Simulation summary

formula  space group  case  method  remark  highest-frequency Γ mode without LO–TO splitting [1/cm]  lab value
SnScBaF  P4/nmm, tetragonal  -  SevenNet-0 (machine-learned potential)  doubtful: it relaxed to a cell whose proportions differ from the given one's by over 8%; without LO-TO splitting  214  -
IrCoTa  P6₃/mmc, hexagonal  -  DFT-HSE06  without LO-TO splitting  246  -
SnIn₂Rh₂  P3̄m1, trigonal  -  HISS  without LO-TO splitting  202  -
FeYC₂  P4/nmm, tetragonal  -  PET-OMat-S (machine-learned potential)  without LO-TO splitting  1083  -
AlAg₆Mg  P4/mmm, tetragonal  -  DFT-r2SCAN  without LO-TO splitting  223  -
LuYP  P4/nmm, tetragonal  -  PET-OMAD-S (machine-learned potential)  without LO-TO splitting  247  -
Au₂VNb₂  I4/mmm, tetragonal  -  DFT-PBEsol  without LO-TO splitting  274  -
Ga₅InFe₂Lu₈  I4/mmm, tetragonal  -  PET-OMat-S (machine-learned potential)  without LO-TO splitting  172  -
TiSSe  -  sheet  DFT (LDA)  without LO-TO splitting  376  -
NiBaGe₂  Cmcm, orthorhombic  -  SevenNet-l3i5 (machine-learned potential)  without LO-TO splitting  221  -
PbSnMo₆  P4/mmm, tetragonal  -  DFT-PBEsol  without LO-TO splitting  244  -
W₃ZrHf₂N₆  P6̄2m, hexagonal  -  PET-OMat-S (machine-learned potential)  without LO-TO splitting  577  -
In3GaSe3S  Cm  -  MACE-MPA-0+D3(BJ) (machine-learned potential)  without LO-TO splitting  278  -
AlZnHf₂  Amm2, orthorhombic  -  DFT-PBEsol  without LO-TO splitting  353  -
Ga4AlSb5  Cm  -  PET-MAD-S 1.6 (machine-learned potential)  without LO-TO splitting  320  -
Al₃B₅Sb₅As₃  P3m1, trigonal  -  PET-OMAD-S (machine-learned potential)  without LO-TO splitting  632  -
Ti2Nb2IrCu  P4/mmm  -  DFT-HSE06  without LO-TO splitting  336  -
LiAgBaSe₂  Cmme, orthorhombic  -  SevenNet-l3i5+D3(BJ) (machine-learned potential)  without LO-TO splitting  535  -
Ru3Ga  Fm-3m  -  BEEF-vdW  without LO-TO splitting  201  -
AlGaRh₂Hf₂  P6̄m2, hexagonal  -  DFT-HSE06  without LO-TO splitting  350  -
La₇O₅F₁₁  C2, monoclinic  -  SevenNet-l3i5 (machine-learned potential)  without LO-TO splitting  515  -
ZnRbP  P6̄m2, hexagonal  -  PET-MAD-S 1.6 (machine-learned potential)  without LO-TO splitting  313  -
Co₇Ge₃Si  P6̄m2, hexagonal  -  SevenNet-l3i5 (machine-learned potential)  without LO-TO splitting  346  -
Ru₂SrO₆  P6₃/mcm, hexagonal  -  N12  without LO-TO splitting  650  Ru2SrO6 (layered hexagonal, Ru honeycomb, P-31m): highest zone-centre phonon = 632.5 cm⁻¹ (powder, 300 K, polarized Raman)
LaCoGeN  P4/nmm  -  MACE-MPA-0 (machine-learned potential)  without LO-TO splitting  516  -
C₂₈H₂₀N₂O₂S₂  P2₁/c, monoclinic  at 2 GPa  rVV10  without LO-TO splitting  3192  -
Ni3AgCu4In4  P3m1  -  PET-OMat-S (machine-learned potential)  without LO-TO splitting  193  -
InSc₂Se  P6₃/mmc, hexagonal  -  DFT-PBEsol  without LO-TO splitting  276  -
AlRhCa₂O₆  C2/m, monoclinic  -  SevenNet-0 (machine-learned potential)  without LO-TO splitting  714  -
RbNa5As2  P3m1  -  MACE-MPA-0 (machine-learned potential)  without LO-TO splitting  206  -
NaF₅  I4₁/amd, tetragonal  -  PET-MAD-S 1.6 (machine-learned potential)  without LO-TO splitting  617  -
AuNi₄Pt₅  P4/mmm, tetragonal  -  EAM (force field)  without LO-TO splitting  241  -